DFT results

| formula | space group | system | functional | remark | result | lab value |
|---|---|---|---|---|---|---|
| GaAlNP | Pmm2 | -1% biaxial strain in the (010) plane | DFT-LDA | doubtful | density of electronic states g(E) within roughly 0.2 eV on either side of the Fermi level 0.044 states/eV per atom | - |
| Co2 Fe4 Ni1 Pt1 | C2/m | - | LAK | - | density of electronic states g(E) within roughly 0.2 eV on either side of the Fermi level 0.843 states/eV per atom; spin polarization around the Fermi energy -70.04 %; maximum site-projected spin moment 3.053 μB | - |
| Ag1 Al1 | P-6m2 | - | DFT (PBEsol) | - | density of electronic states g(E) within roughly 0.2 eV on either side of the Fermi level 0.242 states/eV per atom; Fermi velocity averaged over the Fermi surface 9.586 10⁵ m/s | - |
| C2 Mo1 Si1 | R3m | - | DFT (PBE) | - | density of electronic states g(E) within roughly 0.2 eV on either side of the Fermi level 0.401 states/eV per atom; Fermi velocity averaged over the Fermi surface 3.045 10⁵ m/s | - |
| Cu1 Li2 Ti1 | P4/mmm | external pressure of 16 GPa | DFT-LDA | doubtful | density of electronic states g(E) within roughly 0.2 eV on either side of the Fermi level 1.174 states/eV per atom; Fermi velocity averaged over the Fermi surface 2.508 10⁵ m/s; maximum site-projected spin moment 0.000 μB | - |
| WCrP2Cl2 | P-6m2 | - | DFT (r2SCAN) | - | density of electronic states g(E) within roughly 0.2 eV on either side of the Fermi level 0.802 states/eV per atom | - |
| fcc Rh | - | external pressure of 5 GPa | DFT (r2SCAN) | - | density of electronic states g(E) within roughly 0.2 eV on either side of the Fermi level 1.227 states/eV per atom; Fermi velocity averaged over the Fermi surface 6.457 10⁵ m/s; melting point 2165 K | Rh (Fm-3m) at ambient pressure: melting point = 2233 K (secondary reference point) |
| CoNiSi2 | P4/mmm | -3.6% biaxial strain in the (100) plane | DFT (PBEsol) | - | density of electronic states g(E) within roughly 0.2 eV on either side of the Fermi level 0.577 states/eV per atom; total energy per atom referenced to zero strain 8.689 meV per atom; mean biaxial stress (tension positive) -2.317 GPa | - |
| Fe1 O2 S1 Sb1 | Pmm2 | - | rev-vdW-DF2 | - | density of electronic states g(E) within roughly 0.2 eV on either side of the Fermi level 0.410 states/eV per atom; spin polarization around the Fermi energy -7.47 %; maximum site-projected spin moment 2.510 μB | - |
| Cl2 F4 K2 Re1 | P4/mmm | external pressure of 6 GPa | DFT (r2SCAN) | - | density of electronic states g(E) within roughly 0.2 eV on either side of the Fermi level 0.299 states/eV per atom; spin polarization around the Fermi energy -14.79 %; maximum site-projected spin moment 1.889 μB | - |
| Cl1 Zr1 | R-3m | - | LDA (VWN) | doubtful | density of electronic states g(E) within roughly 0.2 eV on either side of the Fermi level 0.248 states/eV per atom | - |
| Ge2 Nb3 Si2 Zr1 | Pmm2 | -0.8% (001) biaxial strain | DFT (PBEsol) | - | density of electronic states g(E) within roughly 0.2 eV on either side of the Fermi level 0.547 states/eV per atom; mean biaxial stress (tension positive) -2.799 GPa | - |
| Ag2 H2 Pt1 | Immm | +1.5% strain applied along the [010] axis | DFT (PBE) | - | density of electronic states g(E) within roughly 0.2 eV on either side of the Fermi level 0.140 states/eV per atom | - |
| Au1 In1 Si1 | I4mm | - | DFT (PBEsol) | - | density of electronic states g(E) within roughly 0.2 eV on either side of the Fermi level 0.418 states/eV per atom; Fermi velocity averaged over the Fermi surface 10.37 10⁵ m/s | - |
| Hf2 N3 Ti1 | Immm | (001) plane strained biaxially by +1.6%, remaining dimensions unchanged | DFT (PBEsol) | - | density of electronic states g(E) within roughly 0.2 eV on either side of the Fermi level 0.394 states/eV per atom | - |
| MgCu2-type ZrV2 | - | -0.5% (110) biaxial strain | SCAN | - | density of electronic states g(E) within roughly 0.2 eV on either side of the Fermi level 1.905 states/eV per atom; total energy per atom referenced to zero strain 0.037 meV per atom; mean biaxial stress (tension positive) -0.252 GPa | - |
| Ba2 Co1 Mo1 O6 | Fm-3m | external pressure of 5 GPa | DFT (r2SCAN) | - | density of electronic states g(E) within roughly 0.2 eV on either side of the Fermi level 0.445 states/eV per atom; spin polarization around the Fermi energy -100 %; maximum site-projected spin moment 2.717 μB | Ba2 Co1 Mo1 O6 (Fm-3m) at ambient pressure: ordered moment = 2 μB (for Co, 4 K, neutron diffraction) |
| Si5Ge2Sn3 | Cm | +3% biaxial strain in the (001) plane | DFT-LDA | doubtful: the k-mesh, or the interpolation on it, may be too coarse | density of electronic states g(E) within roughly 0.2 eV on either side of the Fermi level 0.061 states/eV per atom | - |
| alpha-AuO2F6 | - | (001) plane strained biaxially by +4.5%, remaining dimensions unchanged | r²SCAN+D3(BJ) | doubtful: the average over energy may be far from the value at the Fermi level itself, and can even change the other way | density of electronic states g(E) within roughly 0.2 eV on either side of the Fermi level 0.749 states/eV per atom | - |
| Se5 Ta1 V1 | I4mm | - | DFT (r2SCAN) | - | density of electronic states g(E) within roughly 0.2 eV on either side of the Fermi level 0.448 states/eV per atom; spin polarization around the Fermi energy 57.56 %; maximum site-projected spin moment 1.078 μB | - |
| Ir1 Ru3 | Pmm2 | - | DFT-LDA | - | density of electronic states g(E) within roughly 0.2 eV on either side of the Fermi level 0.787 states/eV per atom; Fermi velocity averaged over the Fermi surface 5.968 10⁵ m/s | - |
| Co3 Fe4 Mn1 | Pm | - | DFT (PBEsol) | - | density of electronic states g(E) within roughly 0.2 eV on either side of the Fermi level 0.928 states/eV per atom; spin polarization around the Fermi energy 0.74 %; maximum site-projected spin moment 2.545 μB | - |
| ordered Hf0.5Zr0.5BiBr | - | two-dimensional (2D) nanosheet, biaxially strained in plane by +1.5% | DFT (PBE) | - | density of electronic states g(E) within roughly 0.2 eV on either side of the Fermi level 0.514 states/eV per atom; total energy per atom referenced to zero strain 3.091 meV per atom; mean in-plane 2D stress (positive = tensile) 0.906 N/m | - |
| Mn2FePtNi4 | Pmm2 | +3% biaxial strain in the (010) plane | DFT (r2SCAN) | - | density of electronic states g(E) within roughly 0.2 eV on either side of the Fermi level 0.636 states/eV per atom; spin polarization around the Fermi energy -44.74 %; maximum site-projected spin moment 3.684 μB | - |
| L12 Au3Ni | Pm-3m | at 2 GPa | DFT (r2SCAN) | doubtful | density of electronic states g(E) within roughly 0.2 eV on either side of the Fermi level 0.565 states/eV per atom | - |
| Ti | P6/mmm | +3% (10-10) biaxial strain | DFT (r2SCAN) | - | density of electronic states g(E) within roughly 0.2 eV on either side of the Fermi level 0.859 states/eV per atom; total energy per atom referenced to zero strain 22.64 meV per atom; mean biaxial stress (tension positive) 6.753 GPa | - |
| Ag6 In1 Sn1 | Pmm2 | - | DFT (PBE) | doubtful | density of electronic states g(E) within roughly 0.2 eV on either side of the Fermi level 0.335 states/eV per atom | - |
| YHfRu2 | P4/mmm | - | DFT (PBE) | - | density of electronic states g(E) within roughly 0.2 eV on either side of the Fermi level 0.414 states/eV per atom; Fermi velocity averaged over the Fermi surface 6.813 10⁵ m/s | - |
| Al1 Co1 Mo2 | F-43m | - | DFT (PBE) | doubtful | density of electronic states g(E) within roughly 0.2 eV on either side of the Fermi level 0.562 states/eV per atom | - |
| Mo3S4Se2 | P3m1 | on the lattice of Hf3S4Se2 | rev-vdW-DF2 | doubtful | density of electronic states g(E) within roughly 0.2 eV on either side of the Fermi level 0.664 states/eV per atom | - |
| Ni3CuAl4 | P4/mmm | +3% uniaxial strain along [001], other dimensions held | DFT (PBEsol) | - | density of electronic states g(E) within roughly 0.2 eV on either side of the Fermi level 0.317 states/eV per atom; total energy per atom referenced to zero strain 7.347 meV per atom; axial stress under uniaxial loading (tensile positive) 6.152 GPa | - |
| As1 Br1 Mn2 | R3m | - | DFT (PBEsol) | - | density of electronic states g(E) within roughly 0.2 eV on either side of the Fermi level 0.493 states/eV per atom; Fermi velocity averaged over the Fermi surface 2.617 10⁵ m/s; maximum site-projected spin moment 3.156 μB | - |